Computed values

HSE run on TiTaRuNi3 (space group R3m) finished: calculated band gap = 0.00 eV
M08-SO run on monoclinic Sr3Ca3SeTeS4 (space group #5), 2:2 superlattice finished: calculated band gap = 4.65 eV
HSE run on tetragonal chromium monoboride (space group #141) finished: calculated band gap = 0.00 eV [experimental value: CrB (orthorhombic, Bf type, Cmcm): band gap 0 eV (metallic, no gap)]
HSE run on indium suboxide, nanosheet, bilayer, parallel stacking, In over O finished: calculated band gap = 0.00 eV
HSE06+D3(BJ) run on 1T-ZrTe2 (space group P-3m1) finished: calculated band gap = 0.00 eV
GGA-PBEsol run on orthorhombic ZrVCN (space group #51) finished: calculated band gap = 0.00 eV
HSE run on Fe4InGa (space group P-3m1), 1 + 1 superlattice finished: calculated band gap = 0.00 eV
HSE run on RuPS (space group P21/c) finished: calculated band gap = 1.33 eV
LAK run on tetragonal VPt (space group #123) finished: calculated band gap = 0.00 eV
GW (G0W0 from r2SCAN) run on CaIrO3-type magnesium metagermanate finished: calculated band gap = 5.36 eV [experimental value: MgGeO3 (Pbca): optical gap 5.68 eV (polycrystal, 295 K, diffuse reflectance)]
HSE run on monoclinic cesium tetrachloroaurate (space group #15) finished: calculated band gap = 3.41 eV
DFT-LDA run on tetragonal V2FeRu (space group #123), 1:1 superlattice finished: calculated band gap = 0.00 eV
GGA-PBEsol run on hexagonal NpAlGa (space group #191), 1:1 superlattice finished: calculated band gap = 0.00 eV
GW (G0W0 from HSE06) run on monoclinic Ge4N4SO (space group #8) finished: calculated band gap = 5.03 eV
HSE run on rhombohedral CsGdSe2 (space group #166) finished: calculated band gap = 2.33 eV
HSE run on orthorhombic Pd2AlCu (space group #51), 2:2 superlattice finished: calculated band gap = 0.00 eV